First-principles data

formula	symmetry	system	functional	remark	result	expt.
triclinic CuWO4	-	-	r²SCAN	-	V/N 11.1 Å³/atom	volume = 11.02 Å³/atom (diffraction)
KAu2P	I-42d, no. 122	-1.5% equibiaxial strain in (001)	TPSS	doubtful	ΔE vs. the undeformed cell 1.159 meV atom⁻¹; half-trace of the in-plane stress tensor (compression negative) -0.390 GPa	-